Task: estimate the DFT (r2SCAN) result for C substituting for N (next to 2 Hf and 4 Zr) in Hf3ZrN4 [P4/mmm] (1 in 16).
Answer: substitution energy 1.35 eV

Q: What does PET-OMAD-S (machine-learned potential) give for the point defect V_Sb^0 in tetradymite-type Sb2SeTe2 (35-atom cell, from the pure elements) (remark: doubtful: it includes the strain energy of another functional's geometry)?
A: The formation energy is 1.28 eV.

Task: estimate the HSE06@PBE result for a (11-20) slab of rhombohedral Al1 Ga1 O3 [No. 148] (7.3 Å film).
Answer: ionization energy 8.39 eV

Task: estimate the WC result for a (100) slab of gamma''-NbNi3 [No. 139] (7.2 Å film) (remark: doubtful: it includes the strain energy of another functional's geometry).
Answer: surface energy 2.87 J/m2

Task: estimate the DFT-LDA result for a (110) slab of fluorite cadmium fluoride [No. 225] (3.8 Å film) (remark: doubtful: it includes the strain energy of another functional's geometry).
Answer: surface energy 0.71 J/m2

Q: What does DFT (r2SCAN) give for monoclinic Mg1 O2 Zn1 [No. 8]?
A: The calculated widest gap near the Fermi level is 2.635 eV and the calculated gap between filled and empty levels is 2.635 eV.
In the lab, Mg1 O2 Zn1 (alloy, P63mc) shows a band gap of 4.5 eV (film).

Task: estimate the DFT (PBEsol) result for the (100) surface of InGaS2 [Pmn21] (3.8 Å film).
Answer: calculated smallest direct gap 1.361 eV

Task: estimate the DFT (PBE) result for monoclinic C3 Hf1 N3 Nb2 Zr3 [No. 6].
Answer: volume 12.0 Å³/atom

Task: estimate the DFT (PBEsol) result for the (100) surface of CoCu [C2/m] (8.1 Å film).
Answer: work function 4.98 eV

Q: What does rev-vdW-DF2 give for a freestanding sheet of tetragonal tungsten trisulfide [No. 130] (2 layers)?
A: The cleavage energy is 0.32 J/m2.

Q: What does DFT (r2SCAN) give for the (100) surface of Si3C [Pmn21] (6.7 Å film)?
A: The electron affinity is 4.63 eV.

Q: What does PET-OMat-S (machine-learned potential) give for monoclinic Bi4 S5 Se1 [No. 11]?
A: The volume is 27.0 Å³/atom.

Q: What does DFT (r2SCAN) give for the point defect V_O^0 (site 1 of 2) in hexagonal silica [No. 182] (36-atom cell)?
A: The calculated widest gap near the Fermi level is 5.804 eV and the calculated gap between filled and empty levels is 5.804 eV.
In experiments on undoped SiO2 (phase not stated), the band gap is 9.0 eV (300 K).

Task: estimate the rev-vdW-DF2 result for L12 lanthanum tristannide [No. 221].
Answer: bulk modulus 52 GPa
Experiment gives it a bulk modulus of 51.5 GPa (295 K, from elastic constants of the neutron phonon dispersion).

Q: What does DFT (r2SCAN) give for a (100) slab of monoclinic tungsten diarsenide [No. 12] (4.0 Å film)?
A: The work function is 4.59 eV.

Task: estimate the hybrid DFT (HSE06) result for the point defect Se_S^0 (site 2 of 3) in monoclinic Cd5 S3 Se1 Te1 [No. 8] (30-atom cell).
Answer: calculated widest gap near the Fermi level 0.700 eV and calculated gap between filled and empty levels 0.700 eV